Computed values

## RbOs2O6 (space group Fd-3m)
AM05 results
lattice constant a: 10.125 Å
observed: a = 10.114 Å (β-pyrochlore)

## spinel germanium nitride, at the r²SCAN equilibrium geometry
DD-RSH-CAM with spin-orbit coupling results
theoretical band gap: 3.8 eV

## CsSc(SeO3)2 (space group Pnma, no. 62)
vdW-DF3-opt2 results
lattice constant a: 17.490 Å
lattice constant b: 5.650 Å
lattice constant c: 6.855 Å
observed: a = 17.48, b = 5.604, c = 6.992 Å (298 K, diffraction, on the paper's own axes)

## Co2SiO4 (space group Pnma)
RPBE results
lattice constant a: 10.473 Å
lattice constant b: 6.085 Å
lattice constant c: 4.872 Å
observed: a = 10.287, b = 5.989, c = 4.778 Å (55 K, diffraction, on the paper's own axes)

## lacunar spinel GaMo4S8 (space group F-43m, no. 216)
r2SCANh results
net moment: 0.1 μB per atom

## cubic Laves phase ScIr2
HSE06+D3 results
lattice constant a: 7.255 Å
observed: a = 7.348 Å (C15)

## NaAsSe2 (space group Pbca, no. 61)
LDA results
energy of formation: -0.5 eV per atom

## Pb7Bi4Se13 (space group C2/m, no. 12)
HSE06 results
theoretical band gap: 1.1 eV
observed: band gap 0.29 eV (monoclinic)

## LaB6 (space group Pm-3m)
rVV10 results
energy of formation: -0.6 eV per atom
observed: formation enthalpy -400.4 kJ/mol (298 K, solution calorimetry in Pt)

## marcasite-type chromium diantimonide
PBE results
energy of formation: 0.1 eV per atom

## Nb3Au (space group Pm-3n)
RPBE results
energy of formation: -0.1 eV per atom

## LiCrGe2O6 pyroxene
r2SCAN+D4 results
isotropic shear modulus: 64.2 GPa
isotropic Young's modulus: 162 GPa
isotropic Poisson's ratio: 0.261
elastic constant C11: 209 GPa
elastic constant C12: 87.8 GPa
elastic constant C13: 73.1 GPa